First-principles data

TiNi [P-6m2], under 7.5 GPa pressure by PW91+SOC -> density of states within about 0.2 eV of the Fermi energy 1.274 states/eV per atom, Fermi velocity averaged over the Fermi surface 2.398 10⁵ m/s
TlAlH₄ [I-4m2] by optB88-vdW -> calculated lowest direct bandgap 3.577 eV
Lu2FeGe3 [P63/mmc] by DFT (PBE) -> net spin moment 0.24 μB per atom
AgAuY2O4 [P-6m2] by MACE-MPA-0 (machine-learned potential) -> lowest q = 0 optical phonon frequency ν_opt (minus sign if imaginary) 38.72 cm⁻¹
ZrTiGe2Si2 [P2], -1% biaxial strain in the (001) plane by DFT (r2SCAN) -> cell parameter a 4.997 angstrom, cell parameter along the b axis 8.570 angstrom, cell length c 5.113 angstrom, density 5.916 g/cm^3, mean distance to the closest neighbouring atom 2.640 angstrom, min. Zr–1NN distance 2.674 angstrom
Fe2Co2Pd [R3m] by MACE-MPA-0 (machine-learned potential) -> stiffness matrix element C44 44.47 GPa, VRH Poisson's ratio 0.350, aggregate compressional wave velocity VP 5.268 km s⁻¹, polycrystalline transverse sound velocity 2.533 km s⁻¹, Debye temperature from elastic wave velocities 364.5 K
rutile IrO₂, uniaxial strain ε = -1.6% along [100] by DFT (PBE) -> density of states within about 0.2 eV of the Fermi energy 0.510 states/eV per atom, strain-induced change in total energy 0.963 meV/atom, uniaxial stress σ (positive in tension) -1.624 GPa
ZrTi3Re8 [P3m1] by DFT (r2SCAN) -> volume 16.4 Å^3/atom
TaCrN₂ [P3m1], ferromagnetic (10-11) sheets with alternating magnetization by DFT (PBEsol) -> calculated E_gap 0.00 eV
NaNdZr₂O₆ [Fm-3m] by DFT (PBE) -> net spin moment 0.30 μB per atom
FeCo₃ [Cmmm], ε_biax = +1.2% in the (001) plane by MACE-MPA-0 (machine-learned potential) -> strain-induced change in total energy 2.944 meV/atom, average in-plane stress (tensile positive) 3.434 GPa
Nb2WMo2 [I4/mmm], -4.5% uniaxial strain along [100], other dimensions held by DFT (PBE) -> density of states within about 0.2 eV of the Fermi energy 0.512 states/eV per atom, strain-induced change in total energy 48.69 meV/atom, uniaxial stress σ (positive in tension) -21.55 GPa
ordered Cd₀.₈Hg₀.₂Te [Imm2] by HSE06@PBE -> calculated E_gap 1.01 eV; vs lab value: Cd0.8Hg0.2Te (alloy, F-43m): band gap = 1.05 eV (300 K, optical transmission)
K₂NaAlF₆ [Fm-3m], ε_biax = +2% in the (111) plane by DFT (r2SCAN) -> strain-induced change in total energy 3.278 meV/atom, average in-plane stress (tensile positive) 1.932 GPa
GaP [P63mc], on the lattice of GaAs by DFT (PBE) (remark: without LO-TO splitting) -> ω_max(Γ) 300 cm⁻¹; vs lab value: unstrained GaP (zinc blende, F-43m): highest zone-centre phonon = 367.3 cm⁻¹ (300 K, Raman scattering)
In₂Ga₆Te₃Se₅ [P3m1] by PBE+D3(BJ) -> harmonic average of the effective mass of holes over crystal directions 0.122 mₑ
Li2AuSn [F-43m] by DFT (r2SCAN) -> ΔEf -0.57 eV atom⁻¹
SiGe₅ [I-4m2], under 1.5 GPa pressure by DFT (PBEsol) -> lowest q = 0 optical phonon frequency ν_opt (minus sign if imaginary) 68.99 cm⁻¹
MnZn₅O₆ [P3m1] by DFT (PBE) -> net spin moment 0.41 μB per atom
BeCd₄Se₂Te₃ [Cm], under uniaxial strain of +2% in the [001] direction, other dimensions fixed by HSE06@PBE -> calculated E_gap 1.23 eV
AgInI₂, isolated sheet, +0.8% uniaxial strain along the shortest lattice vector by LAK (remark: doubtful: the k-points may have missed a band edge, or a crossing of bands) -> me* 0.55 mₑ
Zn₂Al₃ [C2/m], ε_biax = +1% in the (100) plane by DFT (PBEsol) -> distance from Al to its farthest first-shell neighbor 2.849 angstrom, out-of-plane strain normal to (100) -1.142 %
La₂GaAl₂As [Imm2], ε_biax = +0.8% in the (001) plane by DFT (PBE) (remark: doubtful) -> density of states within about 0.2 eV of the Fermi energy 0.249 states/eV per atom
Pt₃PdGeSi₃ [Pm] by DFT (PBE) -> average distance from the Pd site to its 10 nearest neighbors 2.724 angstrom
Lu₂AlAs₃ [P-6m2] by DFT (r2SCAN) (remark: doubtful: it includes the strain energy of another functional's geometry) -> ΔEf -1.06 eV atom⁻¹
SnPt2S6 [P-31m], -1% biaxial strain in the (0001) plane by rev-vdW-DF2 -> harmonic average of the effective mass of holes over crystal directions 0.735 mₑ, strain-induced change in total energy 2.383 meV/atom, average in-plane stress (tensile positive) -1.834 GPa
Ga₆AlP₂As₅ [Cm], uniaxial strain ε = -0.5% along [100] by SevenNet-l3i5 (machine-learned potential) -> volume 22.8 Å^3/atom
CuZnO₂ [R3m] by DFT (PBEsol) -> density of states within about 0.2 eV of the Fermi energy 0.668 states/eV per atom
Ba2OTe [P3m1], at 4.5 GPa by SevenNet-0 (machine-learned potential) -> volume 35.2 Å^3/atom; vs lab value: Ba2OTe (P4/nmm) at ambient pressure: volume = 31.49 Å³/atom (200 K, diffraction)
PtBi [Pm-3m] by DFT (PBEsol) -> calculated E_gap 0.00 eV; vs lab value: PtBi (B8_1, P63/mmc): band gap = 0 eV (a metal, no gap)
ordered In₀.₅Ga₀.₅Se [P-6m2] by PBE+D3 -> volume 27.8 Å^3/atom
HfZrSi₂O₈ [I-4m2], uniaxial strain ε = +2.4% along [100] by PET-MAD-S 1.6 (machine-learned potential) -> volume 11.0 Å^3/atom